At the r2SCAN meta-GGA level, Al₂CoFe(211) surface (I4/mmm) shows a surface energy γ of 2.5 J m⁻². At the r2SCAN meta-GGA level, IrSr₂LiO₆ (P1) shows an E_f of -1.9 eV per atom. At the r2SCAN+rVV10 level, Th4Ge3Bi (Cmcm) shows an E_f of -0.8 eV per atom. At the r2SCAN+rVV10 level, radium nitrate (Ra(NO₃)₂) (Pnma) shows a compression modulus of 19 GPa. According to r2SCAN meta-GGA, NaPr9Si6O24S2 (P3) has an E_f of -3.4 eV per atom. According to r2SCAN meta-GGA, AlTi₆C₄ (Cmcm) has a crystal density of 4.53 g/cm3, an energy above the convex hull of competing phases of 54 meV atom⁻¹, a cohesive energy per atom of 6.49 eV per atom and an electronic DOS g(E_F) of 0.41 per eV per atom. According to r2SCAN meta-GGA, MgNaCs₁₃Ge₁₆(102) surface (P2₁/c) has a surface energy γ of 0.2 J m⁻². According to r2SCAN meta-GGA, ScTlO₃ (Ibca) has an E_f of -2.3 eV per atom. At the r2SCAN meta-GGA level, a (112) slab of vanadium diphosphide (VP₂) (I4/mcm) shows a work function of 4.8 eV. According to r2SCAN+rVV10, AlIn₇Ra₄Te₁₆ (Pm) has an atomic volume of 39 Å3/atom. At the r2SCAN+U level, Co₅Ni₁₀O₁₆ (R-3m) shows an E_f of -1.2 eV per atom. According to r2SCAN meta-GGA, holmium orthovanadate (HoVO₄) (I4₁/a) has an atomic volume of 12 Å3/atom. Experimentally, HoVO4 (I41/amd) has a volume of 12.98 Å³/atom (diffraction). At the r2SCAN meta-GGA level, Ni₂FeTe (Amm2) shows an E_f of -0.1 eV per atom. According to DFT (PBEsol), InZr(041) surface (Cmcm) has a work function of 4.4 eV. At the r2SCAN+rVV10 level, SrHfZn3 (R-3m) shows a crystal density of 6.73 g/cm3, an energy above the convex hull of competing phases of 4 meV atom⁻¹, a cohesive energy per atom of 3.00 eV per atom and an electronic DOS g(E_F) of 0.51 per eV per atom. At the r2SCAN+U+rVV10 level, Mn₁₃As₁₂O₃₈H₁₄ (P-1) (remark: the magnetic order is undecided) shows a maximum local moment m_max of 4.28 Bohr magnetons, a magnetisation μ_0M of 0.05 T and an energetic preference for ferromagnetism over the lowest-lying alternative ordering of -5 meV per magnetic atom. At the r2SCAN meta-GGA level, Ta₂Hf₂Y₃LaN₁₀ (Pm) shows a net spin moment of 0.0 Bohr magnetons per atom. At the HSE06 hybrid DFT level, In₂Mg₂Se₅ (Pm) shows a theoretical band gap E_g of 1.4 eV. According to HSE06+D3, B₁₅PN₁₆ (R3m) has a net spin moment of 0.0 Bohr magnetons per atom. At the r2SCAN+rVV10 level, As₂SeS₂(401) surface (C2/m) shows a surface energy γ of 0.2 J m⁻². According to r2SCAN meta-GGA, OsCa₁₅O₁₆ (Cmcm) has a compression modulus of 124 GPa. At the r2SCAN+U+rVV10 level, Ga₃CuO₅(0001) surface (P-6m2) (remark: may be polar) shows a surface energy γ of 2.0 J m⁻². According to r2SCAN+rVV10, averaged at 300 K, SbO₅As (C2/c) has a direction-averaged hole mass of 4.34 m_e. According to r2SCAN+rVV10, barium diselenide (BaSe₂) (C2/c) has an atomic volume of 33 Å3/atom. Experiment gives BaSe2 (C2/c) a volume of 33.10 Å³/atom (diffraction).